First-principles data

## MnCoAl<sub>2</sub>, (110) film, thickness ≈ 8 Å, In substituted for the outermost Al
r2SCAN meta-GGA results
remark: doubtful
E<sub>vac</sub> − E<sub>F</sub>: 4.27 eV

## tetragonal Zr<sub>2</sub>Ga [No. 140], (101) surface plane, 8.4 Å slab
r2SCAN meta-GGA results
E<sub>vac</sub> − E<sub>F</sub>: 3.58 eV

## orthorhombic Ni<sub>2</sub>GeSi [No. 31], (010) surface plane, 10.7 Å slab
DFT-LDA results
E<sub>vac</sub> − E<sub>F</sub>: 4.66 eV

## CoSn2 [I4/mcm], (101) surface, 6.2 Å film
DFT (PBE) results
E<sub>vac</sub> − E<sub>F</sub>: 4.23 eV

## orthorhombic TiTaGe<sub>2</sub>Si<sub>2</sub> [No. 22], (110) surface plane, 6.3 Å slab
DFT (PBEsol) results
E<sub>vac</sub> − E<sub>F</sub>: 4.65 eV

## NiAs-type CrSb [P63/mmc], (11-20) surface, 8.0 Å film
DFT-LDA results
E<sub>vac</sub> − E<sub>F</sub>: 4.75 eV

## trigonal Ag<sub>5</sub>In<sub>3</sub> [No. 164], (11-20) surface plane, 7.8 Å slab
DFT-LDA results
E<sub>vac</sub> − E<sub>F</sub>: 4.21 eV

## tetragonal Hf<sub>2</sub>TaC<sub>3</sub> [No. 139], (001) surface plane, 20.6 Å slab
DFT (PBEsol) results
E<sub>vac</sub> − E<sub>F</sub>: 3.55 eV

## cubic Pd [No. 225], (001) surface plane, 13.7 Å slab
rVV10 results
E<sub>vac</sub> − E<sub>F</sub>: 5.40 eV
measured: Pd (Fm-3m): work function 5.12 eV (given as minus the chemical potential of the bulk metal)

## monoclinic Sn<sub>2</sub>Sb<sub>2</sub>SeTe<sub>4</sub> [No. 8], (010) surface plane, 9.1 Å slab
DFT (PBEsol) results
E<sub>vac</sub> − E<sub>F</sub>: 4.51 eV

## MgHg<sub>2</sub>, (001) film, roughly 14 angstroms thick, using the ordered phase's crystallographic axes
revPBE results
E<sub>vac</sub> − E<sub>F</sub>: 3.90 eV

## trigonal FeGa<sub>2</sub>S<sub>4</sub>, sheet, thickness of 2 layers
DFT-LDA results
E<sub>vac</sub> − E<sub>F</sub>: 4.57 eV

## trigonal Hf<sub>2</sub>TiCN<sub>2</sub> [No. 156], (11-20) surface plane, 9.5 Å slab
rev-vdW-DF2 results
E<sub>vac</sub> − E<sub>F</sub>: 3.54 eV

## hexagonal TiS [No. 194], (10-10) surface plane, 11.0 Å slab
DFT (PBEsol) results
E<sub>vac</sub> − E<sub>F</sub>: 4.00 eV

## orthorhombic TiNbO<sub>4</sub> [No. 65], (100) surface plane, 16.6 Å slab
r2SCAN meta-GGA results
E<sub>vac</sub> − E<sub>F</sub>: 4.67 eV

## hcp Sc [No. 194], (0001) surface plane, 20.3 Å slab
DFT-LDA results
E<sub>vac</sub> − E<sub>F</sub>: 3.72 eV
measured: Sc (hcp, P63/mmc): work function 3.5 eV

## CuSe2 [Pa-3], (001) surface, 9.1 Å film
r2SCAN meta-GGA results
E<sub>vac</sub> − E<sub>F</sub>: 5.20 eV

## NiGe, (001) film, with a thickness of about 9 Å
r2SCAN meta-GGA results
E<sub>vac</sub> − E<sub>F</sub>: 4.61 eV

## cubic LuPd<sub>3</sub> [No. 221], (111) surface plane, 6.9 Å slab
rev-vdW-DF2 results
E<sub>vac</sub> − E<sub>F</sub>: 4.43 eV

## tetragonal FeSe [No. 129], sheet, thickness of 3 layers
r2SCAN meta-GGA results
remark: doubtful
E<sub>vac</sub> − E<sub>F</sub>: 4.50 eV
measured: FeSe (P4/nmm): work function 5.05 eV (on the (001) face, by laser photoemission, on a cleaved crystal)

## Sr, (10-10) film, thickness ≈ 7 Å, Ca substituted for the outermost Sr
vdW-DF2 results
E<sub>vac</sub> − E<sub>F</sub>: 1.48 eV

## hexagonal WSi<sub>2</sub> [No. 180], (0001) surface plane, 11.0 Å slab
MS2 results
E<sub>vac</sub> − E<sub>F</sub>: 4.33 eV
measured: WSi2 (I4/mmm): work function 4.7 eV (approximate mid-value of reported values)

## WMoTe4, sheet
rSCAN results
E<sub>vac</sub> − E<sub>F</sub>: 4.59 eV

## NbRu3Al2 [P-3m1], (10-10) surface, 15.0 Å film
DFT (PBE) results
E<sub>vac</sub> − E<sub>F</sub>: 4.36 eV